First-principles data

Crystal	Space group	Method	Isotropic shear modulus [GPa]	Isotropic Young's modulus [GPa]	Poisson's ratio (polycrystalline average)	Stiffness matrix element C11 [GPa]	Stiffness matrix element C12 [GPa]	Stiffness matrix element C13 [GPa]	measured
CrOCl	Pmmn, no. 59	MS2	19.9	49.2	0.235	174	27.7	2.8	-
beryl (Be3Al2Si6O18)	-	rev-vdW-DF2	72.5	191	0.316	290	124	116	shear modulus 79.2 GPa (beryl, 298 K, isotropic average), Poisson's ratio 0.309 (beryl, single crystal, 298 K, sample of density 2.698 g/cm3, Hill average from single-crystal elastic constants, ultrasonic pulse), C11 280 GPa (beryl, single crystal, adiabatic), C12 123.8 GPa (beryl, single crystal, 298 K), C13 118.5 GPa (hexagonal, single crystal, 298 K)
α-Hf	-	r²SCANh	70.2	174	0.241	204	68.9	62.9	shear modulus 55.8 GPa (hcp), Young's modulus 139 GPa (294 K), Poisson's ratio 0.26 (hcp), C11 188.1 GPa (hexagonal, single crystal, 298 K), C12 77.2 GPa (single crystal, 298 K), C13 66.1 GPa (hcp, single crystal, 298 K, contains 4.1 mass% Zr)
CoSb3	Im-3, no. 204	LDA	66.5	164	0.234	217	46.0	46.0	shear modulus 61 GPa (skutterudite, 298 K, 99% dense), Young's modulus 148 GPa (ultrasound and nanoindentation), Poisson's ratio 0.2 (skutterudite, 298 K, 99% dense)
NaCl-type YbS	-	r²SCAN+rVV10	58.0	137	0.181	193	10.9	10.9	-
rutile FeF2	P42/mnm	r2SCAN	34.9	94.8	0.358	127	99.8	95.4	C11 121.1 GPa (298 K), C12 92.75 GPa (298 K), C13 88.81 GPa (298 K)
perovskite YTiO3	-	PBE	78.1	205	0.313	311	138	151	-
Ca4GdO(BO3)3	Cm, no. 8	HSEsol	45.4	120	0.319	180	70.6	87.2	-
ferroelectric NaNO2	-	LDA	13.0	34.7	0.337	41.6	31.2	13.0	-
perovskite KZnF3	Pm-3m	rVV10	35.3	92.0	0.304	133	51.0	51.0	shear modulus 39.2 GPa (Voigt average of measured elastic constants), Poisson's ratio 0.289 (perovskite, 295 K, Hill average of measured single-crystal constants, ultrasonic pulse), C11 134.5 GPa, C12 52.7 GPa
orthorhombic LaGaO3	Pnma, no. 62	r²SCAN+D3	90.0	232	0.290	302	108	117	-
Na3Li(SO4)2·6H2O	R3c, no. 161	rev-vdW-DF2	16.2	41.8	0.289	57.1	22.9	20.1	-
orthorhombic ZnSb	Pbca	r²SCAN+D4	36.0	89.3	0.242	104	34.1	34.3	shear modulus 30.6 GPa (polycrystal, 295 K, from ultrasonic speeds and density), Young's modulus 80.6 GPa (single crystal, 300 K, Hill average of ultrasonic elastic constants), Poisson's ratio 0.253 (single crystal, 300 K, Hill average of ultrasonic elastic constants)
bertrandite Be4Si2O7(OH)2	-	r2SCAN	78.3	174	0.109	224	6.8	24.4	-
MnSiO3 clinopyroxene	-	AM05	33.1	83.8	0.266	80.3	24.8	54.6	-
rutile GeO2	-	optB88-vdW	125	315	0.257	274	165	155	shear modulus 150.8 GPa (rutile structure, 298 K, isotropic average), Young's modulus 378 GPa (tetragonal), Poisson's ratio 0.26 (tetragonal, isotropic average), C11 337.2 GPa (rutile structure, 298 K), C12 188.2 GPa (rutile structure, 298 K), C13 187.4 GPa (single crystal, ultrasonics)
NaCl-type CsH	-	BEEF-vdW	6.57	15.7	0.195	19.9	2.9	2.9	-
A15 Mo3Si	Pm-3n	PBE+D3	142	362	0.275	509	147	147	Young's modulus 294.2 GPa (293 K), C11 505 GPa (single crystal, nanoindentation)
cubic SrF2	Fm-3m	HSE06	34.5	88.8	0.287	124	42.6	42.6	shear modulus 34.91 GPa (fluorite, 295 K, Hill average of single-crystal constants, ultrasonic pulse), Young's modulus 89 GPa, Poisson's ratio 0.29 (cubic, 293 K, polycrystal average from single-crystal data), C11 123.5 GPa (fluorite, single crystal, 300 K, ultrasonic), C12 43.05 GPa (fluorite, single crystal, 300 K, ultrasonic)
NbFeSb half-Heusler	-	optB86b-vdW	82.8	214	0.295	325	99.3	99.3	-
forsterite (Mg2SiO4)	Pnma, no. 62	r²SCAN+D3	86.7	215	0.237	212	75.8	72.3	shear modulus 80 GPa (olivine), Young's modulus 198 GPa (296 K, from the bulk modulus and Poisson's ratio measured by Chung), Poisson's ratio 0.239 (orthorhombic, polycrystal, 293 K, isotropic average from single-crystal data)
zinc-blende CdS	F-43m, no. 216	HSEsol	19.0	52.0	0.367	79.2	58.1	58.1	CdS (P63mc): Young's modulus 42 GPa; CdS (hexagonal, P63mc): shear modulus 15 GPa (293 K, polycrystal average from single-crystal data), Poisson's ratio 0.38 (polycrystal, 293 K)
rock-salt LiBr	Fm-3m, no. 225	PBEsol	18.9	46.5	0.230	52.3	17.0	17.0	shear modulus 15.02 GPa (NaCl structure, polycrystal, 298 K, Voigt-Reuss-Hill average of single-crystal constants, from single-crystal elastic constants), Young's modulus 37.67 GPa (NaCl structure, polycrystal, 298 K, Voigt-Reuss-Hill average of single-crystal constants, from single-crystal elastic constants), Poisson's ratio 0.259 (rock salt, 300 K, Hill average of single-crystal elastic constants, ultrasonic pulse), C11 39.4 GPa (single crystal, 298 K), C12 18.9 GPa (300 K)
half-Heusler TiCoSb	F-43m, no. 216	MS2	85.7	217	0.267	291	87.6	87.6	Young's modulus 196 GPa (sound velocities)
wurtzite AlN	P63mc	r²SCAN+D3	133	331	0.243	413	142	109	shear modulus 131 GPa (ceramic, average over several tests, plate impact tests), Young's modulus 345 GPa (bulk value), Poisson's ratio 0.239 (wurtzite), C11 410 GPa, C12 149 GPa, C13 99 GPa
zinc-blende InP	-	revPBE	30.7	77.9	0.267	82.8	42.0	42.0	shear modulus 33 GPa, Young's modulus 92 GPa (zincblende, single crystal, 300 K, any direction within (111) plane, derived from measured elastic constants, ultrasound velocity), Poisson's ratio 0.292 (isotropic average of measured elastic constants), C11 102.2 GPa (zinc blende, 300 K), C12 57.6 GPa (cubic ZnS structure)
GdFeO3	Pnma, no. 62	r²SCANh	90.6	236	0.301	302	147	149	-
Si2ON2	Cmc21, no. 36	r²SCAN+rVV10	101	239	0.185	310	67.4	45.4	shear modulus 100 GPa (ceramic, 99.6% dense), Young's modulus 216.5 GPa (polycrystal, 100% dense, ultrasonic pulse-echo overlap and resonance), Poisson's ratio 0.2 (polycrystal, 100% dense, ultrasonic pulse-echo overlap and resonance)
PbCrO4	P21/c, no. 14	PBE0	16.5	42.3	0.283	83.3	10.3	21.3	-
wurtzite InN	P63mc, no. 186	vdW-DF2	50.9	131	0.284	176	72.8	56.5	C12 104 GPa (298 K); InN (P63mc): C11 225 GPa (film, grazing-incidence inelastic x-ray scattering), C13 108 GPa (film, grazing-incidence inelastic x-ray scattering)
LiN3	C2/m, no. 12	vdW-DF3-opt2	17.6	46.1	0.309	73.8	21.3	16.6	-
AlB2-type MgB2	-	r²SCANh	128	301	0.175	439	59.3	36.1	shear modulus 115.3 GPa (ceramic, resonant ultrasound spectroscopy), Young's modulus 272.5 GPa (ceramic, resonant ultrasound spectroscopy), Poisson's ratio 0.183 (ceramic, resonant ultrasound spectroscopy)